We ran HSE06@PBE on ordered Ge0.4Si0.6O2 (space group C2, monoclinic) (ε_biax = +1% in the (001) plane) and found that its theoretical minimum vertical band gap is 6.240 eV.

We ran DFT (PBEsol) on cobalt monoaluminide (space group P63/mmc, hexagonal) ((0001)-layered antiferromagnetic order) and found that its density is 5.945 g cm⁻³ and its ⟨dNN⟩ is 2.469 Å. In the lab, CoAl (Pm-3m) shows a density of 6.04 g/cm³.

When LaScB2S6 (space group R-3) is calculated with AM05, the electron effective mass is 1.02 m_0.

We ran HSE06 hybrid DFT on ordered Zr0.5Ti0.5O2 (space group Cmmm, orthorhombic) (ε_biax = -1.6% in the (100) plane) and found that its theoretical VBM–CBM gap is 3.7 eV. When unstrained Zr0.5Ti0.5O2 (alloy, Pbcn) is measured, the band gap is 3.65 eV (diffuse reflectance at room temperature).

When Ga2AlP3 (space group C222) (-3% biaxial strain in the (010) plane) is calculated with DFT (PBE), the d_max from Al to its first coordination shell is 2.354 Å and the strain perpendicular to the (010) plane is 2.631 %.

When ScBiTi2O6 (space group P4/mmm, tetragonal) is calculated with DFT (PBEsol), the density is 6.404 g cm⁻³, the ⟨dNN⟩ is 2.085 Å, the lattice parameter along the a axis is 5.488 Å, the c-axis length is 3.837 Å and the average nearest-neighbor distance at the 6-coordinate Ti site is 1.935 Å.

When InGaAlAs3 (space group P3m1, trigonal) (cell parameters taken from InGaAlSb3) is calculated with PET-MAD-S 1.6 (machine-learned potential), the bulk modulus is 20 GPa.

We ran r2SCAN+D3(BJ) on InB3N4 (space group C2/m) and found that its density is 4.038 g cm⁻³, its ⟨dNN⟩ is 1.555 Å, its lattice parameter along the a axis is 29.03 Å, its cell parameter along the b axis is 2.624 Å, its c-axis length is 4.408 Å and its angle β between the conventional lattice vectors a and c is 95.16 degrees.

When InGa4As5 (space group R3m) is calculated with MACE-MPA-0 (machine-learned potential) (remark: without LO-TO splitting), the highest optical phonon frequency at Γ is 250 cm⁻¹.

When lithium gallium oxide (space group P3m1, trigonal) is calculated with HSE06@PBE, the theoretical VBM–CBM gap is 2.4 eV. In the lab, LiGaO2 (Pna21) shows a band gap of 5.2 eV.

We ran r2SCAN meta-GGA on ordered MoSe1.5Te0.5 (space group P3m1, trigonal) (+1% biaxial strain in (0001), no Poisson relaxation) and found that its hole eff. mass (directional harmonic avg.) is 0.992 m_0.

When alpha-cristobalite silicon dioxide is calculated with AM05, the C44 is 74.09 GPa. When it is measured, the C44 is 67.2 GPa (single crystal, Brillouin scattering).